Simulation summary

compound  symmetry  case  theory  volume [Å³/atom]  measured
YScAlIn3Te6  C2  C2 order with 40% unlike pairs  r2SCAN meta-GGA  31.5  -
MnFe3Te4  P-42m  -  DFT-LDA  21.0  -
BaWP3  C2/m  -  PET-OMat-S (machine-learned potential)  25.8  -
SnCd4S3Se2  R3m  -  r2SCAN meta-GGA  28.2  -
CaLu3Se4  Cmmm  -  optB88-vdW  23.0  -
Hf4MnFe3  P4/mmm  P = 4 GPa  DFT (PBEsol)  14.6  -
ordered Cd0.75Zn0.25Te  R3m  -  Stillinger-Weber (force field)  32.4  -
Sn5Si8C  R3m  -  r2SCAN meta-GGA  23.6  -
CuAgSi4P6  Cm  -  DFT (PBEsol)  18.4  -
C34H30N4S2  P-1  P = 2 GPa  r²SCAN+D3(BJ)  8.5  C34H30N4S2 (P-1) at ambient pressure: volume = 10.35 Å³/atom (293 K, diffraction)
La2Pd2Ag  Cmmm  biaxial ε_∥ = -3%, (001) plane  CHGNet 0.3.0 (machine-learned potential)  24.5  -
1T-PtTe2  -  -  r²SCAN+D3(BJ)  24.7  volume = 24.43 Å³/atom (diffraction)
Ga3PAsSb  P3m1  -  DFT (PBEsol)  23.7  -
Pd2CuSn  P4/mmm  -  DFT (PBEsol)  15.1  -
ordered V3Te0.5Se0.5  P3  -  DFT (PBEsol)  13.5  -
ScIn2SiS2  C2/c  -  DFT (PBEsol)  21.3  -